Calculated properties

At the r2SCAN level, the (110) surface of Ta2Nb5 (I4/mmm) (4.6 Å film) shows a work function of 4.5 eV. According to M08-SO, BaAl2O4 (P6322) has a theoretical band gap of 7.4 eV. In experiments on BaAl2O4 (P63), the optical gap is 6.5 eV (roughly, at 10 K, by ultraviolet excitation spectroscopy, on a powder). According to r2SCAN, a neutral Si monovacancy (VSi) (site 2 of 3) in ordered Sn₀.₃₇₅Ge₀.₂₅Si₀.₃₇₅ (P3m1) (32-atom simulation cell) has a mean outward shift of the defect site's first shell of neighbours of -0.229 Å and a largest shift of a host atom of 0.309 Å. At the SCAN level, In incorporated on the Al sublattice (InAl) (6-fold site) in Pt₂Al₃ (P3̄m1) (1/27 substitution) (remark: doubtful: it includes the strain energy of another functional's geometry) shows a substitution energy of 1.8 eV. At the r2SCAN+rVV10 level, Ge incorporated on the In sublattice (GeIn) (site 1 of 2) in bixbyite In₂O₃ (1/16 substitution) (remark: doubtful) shows a substitution energy of 1.0 eV. At the GW (G₀W₀@r2SCAN) level, RbAuF₆ (R3̄) shows a theoretical widest gap near the Fermi level of 6.764 eV and a theoretical gap between filled and empty levels of 6.764 eV. According to PBEsol, the (110) facet of Fe₂IrAl₃ (P4/mmm) (film 8.2 angstroms in thickness) has a surface energy of 2.3 J/m². According to r2SCAN, the (101̄0) facet of CoNi₂Zn (R3̄m) (film 5.8 angstroms in thickness) has a magnetic moment of 0.8 μB per atom. At the r2SCAN level, a neutral As monovacancy (VAs) (next to 4 Ga) in InGa₃N₂As₂ (Pm) (32-atom simulation cell) shows a mean outward shift of the defect site's first shell of neighbours of -0.139 Å and a largest shift of a host atom of 0.483 Å. At the MACE-MPA-0 (machine-learned potential) level, the (112̄0) facet of LiNbO3-type MgSnO₃ (film 10.5 angstroms in thickness) shows a surface energy of 1.5 J/m². According to HSE06, Cu₂ZnBr₄ (I4̄2m) has a formation energy of -0.8 eV per atom. According to r2SCAN+SOC, a neutral Zr-on-Hf antisite (site 1 of 2) in Hf4Zr3C7 (R-3m) (42-atom cell) has a density of states within about 0.4 eV of the Fermi level of 0.130 states/eV per atom.